First-principles data

Compound & Space group & Case & Functional & Remark & Result & lab value \\
\hline
Al3CuPt & I4mm, no. 107 & - & DFT-PBE & - & N(E) within ~0.2 eV of E_F 0.300 states/eV per atom & - \\
SrSi2 & I4/mmm & - & optB88-vdW & without LO-TO splitting & highest Γ-point phonon frequency 464 cm^-1 & - \\
RbCl & Pm-3m & +1.2% uniaxial strain along [110] & DFT-PBEsol & - & V/N 29.5 A^3/atom & unstrained RbCl (Fm-3m): volume 35.63 Å³/atom (diffraction) \\
ordered CdS0.5Se0.5 & R-3m, no. 166 & - & DFT-PBEsol & - & lowest zone-center optical phonon frequency (negative if imaginary) -54.42 cm^-1 & - \\
AlGaIn2S6 & R3, no. 146 & - & DFT-PBE & - & CBM effective mass 0.09 m0 & - \\
Br3Cs2F3Pt & Fmm2, no. 42 & - & optB88-vdW & - & V/N 27.8 A^3/atom & - \\
Au2GaAl3 & Pmmm & at 6 GPa & DFT-PBEsol & doubtful: it relaxed to a cell whose proportions differ from the given one's by over 8% & V/N 17.8 A^3/atom & - \\
PbSSeSn & Pm, no. 6 & - & rev-vdW-DF2 & - & formation enthalpy -0.56 eV/atom & - \\
MoSSe & P-3m1 & - & GFN1-xTB (tight binding) & doubtful: it relaxed to a cell whose proportions differ from the given one's by over 8% & calculated bandgap energy 0.06 eV & MoSSe (P3m1): optical gap 1.78 eV (film, 1 layer, 0 K, photoluminescence of the neutral exciton) \\
CdCsSb & P4/nmm, no. 129 & - & r²SCAN+D4 & - & C33 29.85 GPa; C44 5.49 GPa; Voigt-Reuss-Hill Poisson ratio ν_VRH 0.295; longitudinal sound velocity v_l (polycrystalline) 2.465 km/s; transverse elastic wave velocity in the polycrystal 1.330 km/s; Debye temperature from elastic constants 133.2 K & - \\
BCa3N3 & P4/mmm, no. 123 & - & DFT-PBE & doubtful: it includes the strain energy of another functional's geometry & formation enthalpy -1.08 eV/atom & - \\
KLaO6Zr2 & I-42m, no. 121 & - & DFT (LDA) & - & formation enthalpy -3.56 eV/atom & - \\
MoS7TeW3 & - & two-dimensional (2D) nanosheet, biaxial in-plane strain ε = +2.4% & HSE06@PBE & doubtful & ionization potential (IP) 5.33 eV & - \\
hafnium(IV) silicate & P-6m2, no. 187 & (10-10) in-plane biaxial strain of +2% & DFT (r2SCAN) & - & lowest zone-center optical phonon frequency (negative if imaginary) 26.95 cm^-1; average high-frequency dielectric constant 2.164; directionally averaged long-wavelength refractive index 1.471 & unstrained HfSiO4 (phase not stated): electronic permittivity 3.8 \\
Ba2HfO6Zr & P4/mmm, no. 123 & - & DFT-PBE & - & bulk modulus K 152 GPa & - \\
ordered CsI0.5Br0.5 & Fm-3m, no. 225 & - & DFT (r2SCAN) & - & bulk modulus K 13 GPa & - \\